Computed values

Q: What does HSE12s+SOC give for alpha-MoO3 (Pnma)?
A: The theoretical direct gap Eg,dir is 1.088 eV.
Experiment gives MoO3 (orthorhombic alpha-MoO3, Pnma) a smallest direct gap of 3.2 eV (nanostructure, diffuse reflectance spectroscopy).

Task: estimate the PBEsol+D3(BJ) result for Ga2Al3P5 (I-4m2).
Answer: theoretical direct gap Eg,dir 1.503 eV

Q: What does HISS give for SrCa2F6 (P-31m) (ε_biax = +1.6% in the (0001) plane)?
A: The theoretical direct gap Eg,dir is 9.817 eV, the E(ε) − E(0) is 1.958 meV/atom and the ⟨σ∥⟩ (tension positive) is 1.175 GPa.

Q: What does hybrid DFT (HSE06) give for famatinite-type Cu3AsSe4 ([001] axis strained uniaxially by -0.8%) (remark: doubtful)?
A: The theoretical direct gap Eg,dir is 0.393 eV.
As measured, unstrained Cu3AsSe4 (I-42m) has a band gap of 0.88 eV (298 K).

Task: estimate the DFT (PBEsol) result for ordered In0.5Al0.5P0.25As0.75 (Cm).
Answer: theoretical direct gap Eg,dir 0.661 eV

Q: What does DFT (PBEsol) give for alpha-PbO2-type GeO2 (applied [010]–[100] shear of +4.5%)?
A: The theoretical direct gap Eg,dir is 1.874 eV.
In the lab, unstrained GeO2 (rutile, P42/mnm) shows a band gap of 4.68 eV (10 K, optical absorption).

Task: estimate the DFT (PBEsol) result for rhombohedral BaTiO3 (R3m) ([1-100] axis strained uniaxially by -1.6%).
Answer: theoretical direct gap Eg,dir 2.421 eV
In experiments on unstrained BaTiO3 (P4mm), the smallest direct gap is 3.05 eV (298 K, optical absorption).

Q: What does LDA (VWN) give for B1 NaF (ε_biax = -3% in the (111) plane)?
A: The theoretical direct gap Eg,dir is 6.297 eV.
Experimentally, unstrained NaF (NaCl structure, Fm-3m) has a band gap of 11.6 eV.

Q: What does PBEsol+D3 give for LiO2Cl (C2/c)?
A: The theoretical direct gap Eg,dir is 1.910 eV.

Task: estimate the OFR2 result for Sr2CaS3 (P-3m1).
Answer: theoretical direct gap Eg,dir 3.081 eV

Q: What does hybrid DFT (HSE06) give for ordered Sc0.5Al0.5N (R3m) (pressure: 12 GPa)?
A: The theoretical direct gap Eg,dir is 4.463 eV.

Q: What does hybrid DFT (HSE06) give for beta-BeO (pressure: 10 GPa)?
A: The theoretical direct gap Eg,dir is 9.517 eV.
Experiment gives BeO (P63mc) at ambient pressure a band gap of 10.59 eV (ground-state structure, not zinc-blende; at Γ).

Task: estimate the evGW0@PBEsol result for CsSrF3 (R-3c).
Answer: theoretical direct gap Eg,dir 10.24 eV

Q: What does DFT (r2SCAN) give for Be3CdSeTe3 (R3m) (using the Be3ZnSeTe3 cell parameters)?
A: The theoretical direct gap Eg,dir is 1.517 eV.

Task: estimate the hybrid DFT (HSE06) result for MgBi4O8 (P-1).
Answer: theoretical direct gap Eg,dir 2.132 eV

Task: estimate the revTPSS result for GaAl2NP2 (Cm).
Answer: theoretical direct gap Eg,dir 0.454 eV